Within DFT-PBEsol, hcp Cd (+0.75% uniaxial strain along [11-20]) (remark: without LO-TO splitting) is found to have a highest optical phonon frequency at Γ of 118 cm⁻¹.

Within Stillinger-Weber (force field), Hg4S3Te (Cm) (remark: without LO-TO splitting) is found to have a highest optical phonon frequency at Γ of 340 cm⁻¹.

Ge2Pb3C3Sn2 (R3m) was studied in SevenNet-0 (machine-learned potential) (remark: without LO-TO splitting), where its highest optical phonon frequency at Γ equals 615 cm⁻¹.

Ge4HfSnO8 (P2/m) was studied in MACE-MPA-0 (machine-learned potential) (remark: doubtful: it relaxed to a cell whose proportions differ from the given one's by over 8%; without LO-TO splitting), where its highest optical phonon frequency at Γ equals 648 cm⁻¹.

Experimentally, Si0.5Ge0.5 (diamond-type random alloy, Fd-3m) has a highest zone-centre phonon of 490 cm⁻¹ (film, 300 K, Raman scattering). Within GFN1-xTB (tight binding), SiGe (R-3m) (remark: without LO-TO splitting) is found to have a highest optical phonon frequency at Γ of 436 cm⁻¹.

As measured, SnMg2 (Fm-3m) has a highest zone-centre phonon of 221 cm⁻¹ (antifluorite, ceramic, 300 K, Raman spectroscopy). antifluorite SnMg2 (Fm-3m) was studied in MACE-MPA-0 (machine-learned potential) (remark: without LO-TO splitting), where its highest optical phonon frequency at Γ equals 199 cm⁻¹.

PbZn2GeO6 (R3) was studied in MACE-MPA-0 (machine-learned potential) (remark: without LO-TO splitting), where its highest optical phonon frequency at Γ equals 591 cm⁻¹.

Within PET-MAD-S 1.6 (machine-learned potential), AgCuPdGe (F-43m) (remark: without LO-TO splitting) is found to have a highest optical phonon frequency at Γ of 167 cm⁻¹.